According to PET-MAD-S 1.6 (machine-learned potential), monoclinic Na5Cl3Br2(001) (space group C2/m) (film 12.8 angstroms in thickness) has a surface energy γ of 0.25 J/m². According to LDA, monoclinic Sc6AlInN8 (space group P2) (remark: doubtful: it includes the strain energy of another functional's geometry) has a formation energy from the elements of -1.93 eV per atom. According to PBE, the (0001) surface of alpha-quartz BeF2 (space group P3121) (8.8 Å film) has an ionization potential (IP) of 9.63 eV. At the PBE0@PBE level, S substituting for Se (site 2 of 5) in Mo4Se5Te3 (space group P3m1) (1 in 15) shows a computed largest eigenvalue gap in the neighborhood of the Fermi level of 1.434 eV and a computed highest occupied to lowest unoccupied eigenvalue gap of 1.434 eV. According to r2SCAN, TaMo (space group R-3m) has a density of states within about 0.4 eV of the Fermi energy of 0.769 states/eV per atom. At the PBEsol level, monoclinic Cd4Mg2Zn2Se3Te5 (space group Pm) shows a harmonic average of the effective mass of holes over crystal directions of 0.225 mₑ and an energy of mixing ΔE_mix (reference states: Cd4Zn4Se3Te5 and Cd4Mg4Se3Te5, both in space group Pm) of 14.97 meV/atom. According to PBE, a (110)-cut slab of Ta (t ≈ 9 Å, outermost Ta atoms replaced with Nb) has an electron work function of 4.54 eV. According to LDA, cubic Zn4Se3S (space group P-43m) has a cell volume per atom of 21.0 Å3/atom. In the lab, bulk ZnS (zinc blende, F-43m) shows a band gap of 3.68 eV (direct, bulk). According to r2SCAN, tetragonal ZnS(001) (space group P42/mnm) (film 3.8 angstroms in thickness) has a computed direct band gap of 3.820 eV. At the r2SCAN level, trigonal K3Mg2CdF9 (space group P-3m1) shows an energy of mixing ΔE_mix (reference states: KMgF3 and KCdF3, both in space group Pm-3m) of 0.666 meV/atom. At the LDA level, an atomically thin sheet of monoclinic PbSeO3 (space group P21/m) (layer count 2) shows an electron affinity (EA) of 3.03 eV. In the lab, undoped NaYbS2 (R-3m) shows a band gap of 2.7 eV (optical absorption). According to r2SCAN, neutral Xe in an interstitial position in rhombohedral NaYbS2 (space group R-3m) (cell size N_atoms = 28) (remark: 4f levels left out) has a computed largest eigenvalue gap in the neighborhood of the Fermi level of 2.418 eV and a computed highest occupied to lowest unoccupied eigenvalue gap of 2.418 eV. In experiments on CoSi (P213), the formation enthalpy is -100 kJ/mol (298 K). According to LDA, B20 CoSi (remark: doubtful: it includes the strain energy of another functional's geometry) has a formation energy from the elements of -0.64 eV per atom. According to LDA, monoclinic Hg4TiGeSe8 (space group C2) has a formation energy from the elements of -0.35 eV per atom. According to PBE+D3(BJ), tetragonal Sr2CuO2I2 (space group I4/mmm) has a formation energy from the elements of -1.92 eV per atom. At the PBEsol level, a neutral Au interstitial in AuAg9In2 (space group P4/mmm) (24-atom cell) shows a density of states within about 0.4 eV of the Fermi energy of 0.272 states/eV per atom.